Computed values

Formula & Space group & Method & Volume per atom [Å³/atom] & experimental value \\
\hline
V$_{2}$TaNbO$_{8}$ & Pm, no. 6 & PBE & 11.3 & - \\
Cd$_{2}$SSe & R$\bar{3}$m, no. 166 & SevenNet-l3i5 (machine-learned potential) & 22.3 & - \\
BaSrTiNbO$_{6}$ & F$\bar{4}$3m, no. 216 & PBEsol & 12.7 & - \\
In$_{2}$NAs & Pmn2$_{1}$, no. 31 & PBE & 21.7 & - \\
Hg$_{4}$Cd$_{4}$Se$_{4}$Te$_{3}$S & Imm2, no. 44 & Stillinger-Weber (force field) & 29.6 & - \\
Ga$_{6}$PN$_{2}$As$_{3}$ & P31m, no. 157 & PET-OMat-S (machine-learned potential) & 18.7 & - \\
LiSr$_{3}$IrO$_{6}$ & R$\bar{3}$c, no. 167 & PBEsol & 13.3 & - \\
AlGaP$_{2}$ & P$\bar{4}$m2, no. 115 & PET-OMAD-S+D3(BJ) (machine-learned potential) & 19.8 & - \\
TaNbC & P31m & PBEsol & 13.7 & - \\
wurtzite InP & P6$_{3}$mc, no. 186 & r²SCAN+D3(BJ)-ATM & 25.5 & InP (F-43m): volume = 25.27 Å³/atom (diffraction) \\
fcc Mg & - & EAM (force field) & 23.1 & Mg (P63/mmc): volume = 23.79 Å³/atom (diffraction) \\
SnGeO4 & Cmmm & MACE-MPA-0 (machine-learned potential) & 11.1 & - \\
Al$_{2}$NAs & P3m1, no. 156 & MACE-MPA-0 (machine-learned potential) & 16.0 & - \\
KInTe2 & I4/mcm & r2SCAN & 35.2 & volume = 33.53 Å³/atom (diffraction) \\
Ag & R$\bar{3}$m, no. 166 & r2SCAN & 17.3 & Ag (Fm-3m): volume = 17.05 Å³/atom (293 K, diffraction) \\
Sr$_{2}$BrCl$_{2}$I & P$\bar{6}$m2, no. 187 & PET-OMAD-S (machine-learned potential) & 42.9 & - \\
Ba2ZrPbO6 & P4/mmm & PBEsol & 15.1 & - \\
zinc-blende CdTe & F-43m & PBE+D3(BJ) & 34.2 & volume = 34.01 Å³/atom (diffraction) \\
layered LiRhO2 & R-3m & r2SCAN & 9.4 & - \\
MgZn$_{3}$Cd$_{6}$In$_{6}$ & P1, no. 1 & PBEsol & 21.6 & - \\
gamma-TiAl & P4/mmm, no. 123 & r2SCAN & 16.1 & - \\
Pb$_{4}$Zr$_{2}$TiSnO$_{12}$ & I4mm, no. 107 & LDA & 13.4 & - \\
In$_{3}$GaAs$_{2}$Sb$_{2}$ & Pmm2, no. 25 & PBE+D3(BJ) & 30.7 & - \\
L12 Ni$_{3}$Pd & - & PBEsol & 11.5 & - \\